DFT results

Within PBEsol, beta-tin elemental silicon (I41/amd) is found to have a V/N of 15.0 Å³ per atom. In experiments on Si (Fd-3m), the volume is 20.02 Å³/atom (diffraction).

A sheet of SnPbO2 was studied in r2SCAN+rVV10, where its electron affinity (EA) equals 1.97 eV.

A film with its surfaces parallel to the (001) planes of AgCl (silver monochloride) (about 11 Å thick, with K for the outermost Ag) was studied in PBE0@PBE, where its computed E_g (direct) equals 5.515 eV.

CdSe (cadmium(II) selenide) (P63/mmc) was studied in PBE, where its computed energy gap equals 0.00 eV. As measured, CdSe (phase not stated) has a band gap of 1.83 eV (single crystal, 80 K, direct).

The (001) surface of LiNbO3 (C2/c) (14.7 Å film) was studied in r2SCAN+D3(BJ)-ATM (remark: doubtful: it includes the strain energy of another functional's geometry), where its surface formation energy equals 2.46 J m-2.

The (0001) surface plane of NbMo2 (P-3m1) (5.6 Å film) was studied in PET-OMAD-S (machine-learned potential), where its surface formation energy equals 3.20 J m-2.

The neutral Ag_i defect in monoclinic disilver carbonate (36-atom cell) was studied in r²SCAN, where its computed maximum bandgap in the neighbourhood of the Fermi energy equals 0.446 eV and its computed E_LUMO − E_HOMO equals 0.000 eV. When Ag2CO3 (P21/m) is measured, the optical gap is 2.36 eV (from a Tauc plot for an indirect gap, at an unstated temperature, by diffuse reflectance, on a powder).

Si substituting for P (next to 1 B) in Al3B2P2As3 (R3m) (1 in 6) was studied in SevenNet-l3i5 (machine-learned potential), where its substitutional energy equals 1.79 eV.